Calculated properties

We ran HSE12 on ZrPd2In (Fm-3m) and found that its lowest zone-centre optic mode frequency (negative when imaginary) is 68.56 cm-1. We ran MACE-MPA-0 (machine-learned potential) on TaW₄N₅ (P6̄m2) and found that its elastic stiffness c44 is 154.0 GPa, its ν (Hill average) is 0.323, its polycrystalline P-wave velocity is 6.443 km s⁻¹, its polycrystalline shear wave velocity is 3.291 km s⁻¹ and its θ_D^el is 508.5 K. When zirconium silicate (F4̄3m) is calculated with DFT-PBEsol, the ΔH_f is -3.1 eV per atom. In the lab, ZrSiO4 (zircon, I41/amd) shows a formation enthalpy of -2033.4 kJ/mol (298 K). When AsSCl (P3m1) is calculated with PET-MAD-S 1.6+D3(BJ) (machine-learned potential), the ΔH_f is -0.5 eV per atom. When Cu₂Cd₂Ca₃As₄ (P3̄m1) is calculated with DFT-r2SCAN, the directional harmonic mean hole mass ⟨1/m_h*⟩⁻¹ is 0.122 m_0. When CuVZr (Imma) (in the unit cell of ZrVIr) is calculated with DFT-PBEsol, the net magnetic moment μ is 0.1 μB/atom. When BiHgOTe (C2) is calculated with DFT-PBEsol, the lowest zone-centre optic mode frequency (negative when imaginary) is 10.34 cm-1. When LiYPdPb (F-43m) is calculated with DFT (LDA) (remark: without LO-TO splitting), the top zone-centre optical mode is 327 cm-1. We ran SevenNet-0 (machine-learned potential) on yttrium fluoroselenide (P6₃mc) and found that its elastic stiffness c44 is 9.12 GPa, its ν (Hill average) is 0.368, its polycrystalline P-wave velocity is 4.051 km s⁻¹, its polycrystalline shear wave velocity is 1.853 km s⁻¹ and its θ_D^el is 223.4 K. When inverse perovskite InLa₃O is calculated with DFT-r2SCAN, the mean atomic volume is 26 Å^3/atom. When Zn₂HgS₃ (P6₃mc) is calculated with optB88-vdW, the average electron effective mass is 0.10 m_0. When ordered AlP₀.₄As₀.₆ (I4̄m2) ((110) in-plane biaxial strain of +1%) is calculated with r2SCAN+D3(BJ)-ATM, the calculated minimum vertical band gap is 1.879 eV. We ran DFT-PBEsol on InSc₄GaN₆ (P3m1) and found that its K_0 is 208 GPa. When Hf₂SrBa₂O₇ (I4/mmm) is calculated with DFT-HSE06, the ΔH_f is -3.3 eV per atom. When Cu₄In₃LaO₈ (R3̄m) is calculated with DFT-PBEsol, the ΔH_f is -1.4 eV per atom. When VTe2 (P-6m2) (on the lattice of MoTe2) is calculated with DFT (LDA), the D(E) averaged from about 0.2 eV below to about 0.2 eV above E_F is 0.502 states/eV per atom, the spin polarization ratio near the Fermi energy is 0.93 % and the largest single-site spin moment (m_max) is 1.009 μ_B. When CaBaGe₄O₁₀ (P1) is calculated with DFT-PBEsol, the mean atomic volume is 12 Å^3/atom. We ran DFT-r2SCAN on In₄BSb₅ (R3m) (remark: without LO-TO splitting) and found that its top zone-centre optical mode is 517 cm-1. We ran DFT-PBEsol on AlGaBP₃ (C222₁) and found that its mean atomic volume is 17 Å^3/atom. When indium disilicate (C2/m) (-1% [001] uniaxial strain) is calculated with optB86b-vdW, the mean atomic volume is 12 Å^3/atom. Experimentally, unstrained In2Si2O7 (C2/m) has a volume of 11.89 Å³/atom (300 K, diffraction). We ran DFT (LDA) on platinum (Cmcm) (remark: without LO-TO splitting) and found that its top zone-centre optical mode is 185 cm-1. When Cu₂CaGe₂ (I4/mmm) is calculated with WC (remark: doubtful: it includes the strain energy of another functional's geometry), the ΔH_f is -0.4 eV per atom. When ZnMgO2 (Pmmn) is calculated with DFT (LDA), the static k value is 16. When InLuY₂Mg₂ (P3̄m1) is calculated with DFT-HSE06 (remark: without LO-TO splitting), the top zone-centre optical mode is 240 cm-1.